First-principles data

Formula; Space group; Case; Theory; Remark; Result; experiment
LaOI; P4/nmm, tetragonal; -; rev-vdW-DF2; -; volume per atom 26.1 Å^3/atom; volume 26.12 Å³/atom (diffraction)
Cd2AsI; I-42d, tetragonal; at p = 2 GPa; optB88-vdW; without LO-TO splitting; highest optical phonon frequency at Γ 256 cm^-1; -
LaCd2SnGe; I4mm; -; HSE06; -; enthalpy of formation -0.42 eV/atom; -
ordered Ba0.5Ca0.5InAlTe4; P422, tetragonal; -; rSCAN; -; volume per atom 36.0 Å^3/atom; -